r2SCAN+D3(BJ) predicts that C6H10BrNPbS2 (P-1) has a calculated minimum direct energy gap of 3.424 eV.
rVV10 predicts that C7H8Cl2O4 (C2) (pressurized to 4 GPa) (remark: doubtful) has a harmonic mean of the directional hole effective masses of 9.054 m₀.
LDA gives C4H4S2 (P21) a volume per atom of 12 Å³/atom.
PBEsol+SOC predicts that BaYMn4P4 (P4/mmm) (pressurized to 1.5 GPa) has a calculated electronic band gap of 0.0 eV.
mBEEF gives Cu2HgSnS3Te (Cm) (remark: doubtful: the average over energy may be far from the value at the Fermi level itself, and can even change the other way) a N(E) within ~0.2 eV of E_F of 0.039 states/eV per atom.
AM05 gives Mn2AlGaGe2 (Imma) (without spin polarization) a N(E) within ~0.4 eV of E_F of 1.002 states/eV per atom.
vdW-DF2 gives ScBi3Sb2S9 (P3m1) an E_f of -0.7 eV/atom.
PBEsol predicts that UAgAl (P63/mmc) has a theoretical density of 10.95 g cm⁻³, an average nearest-neighbor distance of 2.775 Å, a cell length a of 4.851 Å, a lattice constant c of 5.550 Å and a mean distance between the aluminum site and the 11 closest atoms of 2.973 Å.
HSE06 predicts that Ti2Fe2Ir2SnAl (P-4m2) (-1% [110] uniaxial strain) has a volume per atom of 14 Å³/atom.
PET-OMat-S (machine-learned potential) gives LaMnSbO6 (P312) (+1% isotropic strain within the (0001) plane) a strain energy E_s of 2.196 meV per atom and a mean in-plane stress σ_∥ (positive = tensile) of 2.559 GPa.
LDA predicts that MoH3F3 (R3m) (at 12 GPa) has a harmonic mean of the directional hole effective masses of 1.438 m₀.
r²SCAN gives hcp Fe (P63/mmc) (+3% uniaxial strain along [1-100], other dimensions held) a N(E) within ~0.2 eV of E_F of 1.187 states/eV per atom, an average Fermi velocity of 3.611 10⁵ m/s, a strain energy E_s of 15.77 meV per atom and a tension-positive uniaxial stress of 16.09 GPa.
PBEsol predicts that Y4N2STe2 (C2/m) has an E_f of -1.8 eV/atom.
SevenNet-l3i5 (machine-learned potential) predicts that SrMg2PbTe4 (P2/m) has a lowest Γ-point phonon frequency excluding acoustic modes (imaginary reported as negative) of 27.08 1/cm.
HSE06 predicts that Cs2AuAs (Cmcm) has a m_e* of 0.42 m₀.
PBEsol+D3 predicts that ordered In0.25Al0.75Te (P63mc) (remark: doubtful: it includes the strain energy of another functional's geometry) has an E_f of -0.3 eV/atom.
r²SCAN gives Mn5P3 (I4/mcm) an elastic stiffness constant C13 of 97.86 GPa, an elastic stiffness constant C33 of 164.3 GPa, an elastic stiffness constant C44 of 80.40 GPa, a max. atomic spin moment m_s of 3.189 Bohr magnetons, a VRH Poisson's ratio of 0.258 and a v_L (polycrystal) of 6.265 km s⁻¹.
MACE-MPA-0 (machine-learned potential) gives KZr2PbO6 (C2/c) a volume per atom of 19 Å³/atom.
HSE06+D3 predicts that C28H14S2 (P-1) has a calculated minimum direct energy gap of 2.069 eV and a harmonic mean of the directional hole effective masses of 2.392 m₀.
r²SCAN predicts that Ba2Rh2Zn (C2/c) has a N(E) within ~0.2 eV of E_F of 0.384 states/eV per atom.
r²SCAN gives Co9AgSn2 (P-3m1) a net magnetic moment μ of 1.2 μB/atom.
r²SCAN predicts that Mn2Ga5 (P4/mbm) (+2.4% isotropic strain within the (110) plane) has a net magnetic moment μ of 0.8 μB/atom. Experimentally, unstrained Mn2Ga5 (P4/mbm) has a saturation moment per atom of 0.3871 μB (magnetisation measurement).
r²SCAN predicts that Ca2Ir4ZnSi3 (P-4m2) has an E_f of -0.9 eV/atom.
HSE06 gives MgTa2O6 (magnesium tantalate) (C2/m) an onset of the high-absorption region (α ≥ 10/μm) of 6.317 eV, a reflectance R at λ = 589 nm of 10.97 %, a RI at 589 nm of 1.991, an extinction coefficient at 589 nm of 0.000, a RI at 193 nm of 2.905 and an extinction coefficient at 193 nm of 0.238. In experiments on MgTa2O6 (P42/mnm), the refractive index is 2.07 (in the basal plane, direct focusing in a polarizing microscope).
r²SCAN predicts that ZnIn2SnN4 (Pm) has a bulk elastic modulus of 141 GPa.
HSE06 predicts that LiRuC2O6 (R-3) has a G_H of 46.24 GPa, a polycrystalline Young's modulus (Hill) of 117.0 GPa, an elastic stiffness constant C11 of 211.8 GPa, an elastic stiffness constant C12 of 62.80 GPa, an elastic stiffness constant C13 of 35.80 GPa and an elastic stiffness constant C33 of 105.5 GPa.
PET-MAD-S 1.6 (machine-learned potential) predicts that NiAs-type PtSn (P63/mmc) ([11-20]–[1-100] shear strain: +3.6%) has a strain energy E_s of 2.242 meV per atom and a shearing stress (τ) of 1.039 GPa.
optB88-vdW predicts that grumiplucite (HgBi2S4) (C2/m) (remark: doubtful: it includes the strain energy of another functional's geometry) has an E_f of -0.5 eV/atom.
HSE06 predicts that SrB2PtO6 (R-3) (-2.4% isotropic strain within the (0001) plane) has an out-of-plane strain ε_⊥ for the (0001) orientation of 3.119 %.
rev-vdW-DF2 predicts that MoMn3Te8 (R-3m) has a net magnetic moment μ of 0.7 μB/atom.
HSE06 predicts that Mg3ZnSTe3 (R3m) has a calculated minimum direct energy gap of 2.293 eV, a harmonic mean of the directional hole effective masses of 0.386 m₀ and a median of the optical transition energies of 5.931 eV.
HSE06+BSE gives PH4Br (phosphonium bromide) (P4/nmm) a ground-state direct-exciton binding energy of 0.482 eV, a lowest bright exciton energy of 4.982 eV and a refractive index at λ = 589 nm from the Bethe–Salpeter equation of 2.139.